compound & space group & method & remark & result & expt. \\
\hline
TaVSiGe & Pmm2 & SevenNet-l3i5 (machine-learned potential) & doubtful: it relaxed to a cell whose proportions differ from the given one's by over 8% & formation enthalpy -0.28 eV atom⁻¹ & - \\
rock-salt PbSe & Fm-3m & GW (G₀W₀@PBEsol) & - & calculated E$_{gap}$ 0.70 eV & band gap 0.27 eV (powder, diffuse reflectance) \\